Computed values

Within DFT-HSE06, Tl2AlH5 [P4/mmm] is found to have a computed band gap of 1.5 eV.
MoCl6 [P-31m] (at 0.5 GPa) was studied in HSE06+D3, where its computed band gap equals 1.9 eV.
TiPt2S2Se4 [P3m1] (at 1 GPa) was studied in GFN1-xTB (tight binding) (remark: doubtful: it relaxed to a cell whose proportions differ from the given one's by over 8%), where its computed band gap equals 0.0 eV.
AlBN2 [Pm] was studied in r²SCAN+rVV10, where its computed band gap equals 1.9 eV.
Sr4Au4As3P [Imm2] (-1.5% biaxial strain in the (001) plane) was studied in PBE0, where its computed band gap equals 1.3 eV.
YAgTe2 [P2_12_12_1] was studied in DFT-HSE06, where its volume equals 30 Å³ per atom.
Within DFT-r2SCAN, chalcopyrite zinc tin diphosphide [I-42d] (-1.5% uniaxial strain along [110]) (remark: without LO-TO splitting) is found to have a top optical phonon of 359 cm⁻¹.
WTiSi3C5 [P3m1] was studied in DFT-r2SCAN, where its energy of formation equals 0.0 eV per atom.
Within DFT-HSE06, tetra-auricupride (AuCu) (-1% uniaxial strain along [110]) is found to have a computed band gap of 0.0 eV.
SrLaPt2Sb2 [P-3m1] was studied in OFR2, where its energy of formation equals -1.1 eV per atom.
Within DFT-r2SCAN, Cd2Zn [C2/m] (remark: without LO-TO splitting) is found to have a top optical phonon of 163 cm⁻¹.
Na2Li2HfO4 [C2/m] was studied in DFT-PBEsol, where its static permittivity equals 10.
MgHgSi2Sb4 [I-4] was studied in DFT-PBEsol, where its volume equals 30 Å³ per atom.
Ba2Ag2S2Se [C2/m] was studied in N12, where its shear modulus (Hill average) equals 16.53 GPa, its Young's modulus (Hill average) equals 40.76 GPa, its Poisson's ratio (Hill average) equals 0.233, its longitudinal speed of sound in a polycrystal equals 2.976 km/s and its transverse speed of sound in a polycrystal equals 1.756 km/s.
Y2CoPtB [P4/mmm] (+1.5% biaxial strain in the (110) plane) was studied in DFT-r2SCAN, where its volume equals 19 Å³ per atom.
Within DFT-HSE06, Pb6S5Se [C2/m] is found to have a lowest optical phonon at the zone centre (negative if imaginary) of 15.38 cm⁻¹.
Cr3Si-type V3Pt was studied in DFT-PBEsol, where its lowest optical phonon at the zone centre (negative if imaginary) equals 92.64 cm⁻¹.
TiTaO4 [I41md] was studied in BEEF-vdW, where its energy of formation equals -2.9 eV per atom.
InGa2AlSb4 [R3m] was studied in DFT-r2SCAN, where its volume equals 31 Å³ per atom.
Within r²SCAN+D3(BJ)-ATM, SrPtO3 [Cmcm] is found to have a lowest optical phonon at the zone centre (negative if imaginary) of 108.2 cm⁻¹, a mean electronic relative permittivity of 6.569 and a long-wavelength refractive index (mean over directions) of 2.563.
FeSi-type ruthenium monosilicide (+0.75% biaxial strain in the (001) plane) was studied in HSE12s, where its computed smallest direct gap equals 0.822 eV. Experiment gives unstrained RuSi (P213) a band gap of 0.31 eV (activated resistivity).
V6Mo3ZnSn2 [Immm] was studied in DFT-PBEsol, where its bulk modulus equals 187 GPa.
Within DFT-PBEsol, Cd3HgS4 [Amm2] is found to have a volume of 25 Å³ per atom.
HfVSi2O7 [C2] was studied in DFT-PBEsol, where its lowest optical phonon at the zone centre (negative if imaginary) equals 125.9 cm⁻¹.